DFT results

HSE06+D3 gives NbSeBr [R3m] a calculated Eg (direct) of 1.89 eV and a crystallographic density Dx of 6.74 g/cm^3.
HSE06+D3 predicts that Ga(NH2)Te [Cmc21, orthorhombic] has a calculated Eg (direct) of 3.12 eV, a crystallographic density Dx of 4.55 g/cm^3 and a signed distance to the hull of all other phases (positive above) of -30 meV/atom.
DFT-HSE06 predicts that MgBe2Cl6 [C2/m, monoclinic] has a calculated Eg (direct) of 6.40 eV.
DFT-HSE06 gives KBaScF6 [P3, trigonal] a calculated Eg (direct) of 9.29 eV.
DFT-HSE06 gives KCu2VS4 [Ama2, orthorhombic] a calculated Eg (direct) of 2.14 eV.
DFT-HSE06 gives BiHg2Cl5 [Pmc21, orthorhombic] a calculated Eg (direct) of 3.36 eV.
DFT-HSE06 gives Hg2AsCl [P2/m, monoclinic] a calculated Eg (direct) of 0.78 eV.
DFT-HSE06 predicts that BaSn2S5 [Fd-3m, cubic] has a calculated Eg (direct) of 2.91 eV.
DFT-HSE06 predicts that Se2S [P3m1, trigonal] has a calculated Eg (direct) of 0.99 eV.
DFT-HSE06 gives ZrO2 [Pbcm, orthorhombic] a calculated Eg (direct) of 5.51 eV. When ZrO2 (monoclinic, P21/c) is measured, the smallest direct gap is 5.3 eV (electron energy loss spectroscopy).
DFT-HSE06 predicts that KH2SI [Pmma] has a calculated Eg (direct) of 4.96 eV.
DFT-HSE06 gives γ-LiBO2 a calculated Eg (direct) of 9.30 eV, a crystallographic density Dx of 2.91 g/cm^3 and a signed distance to the hull of all other phases (positive above) of -19 meV/atom. In the lab, LiBO2 (P21/c) shows an optical gap of 7.56 eV (vacuum-UV transmission cutoff). In the lab, LiBO2 (phase not stated) shows a density of 2.18 g/cm³ (298 K, monoclinic).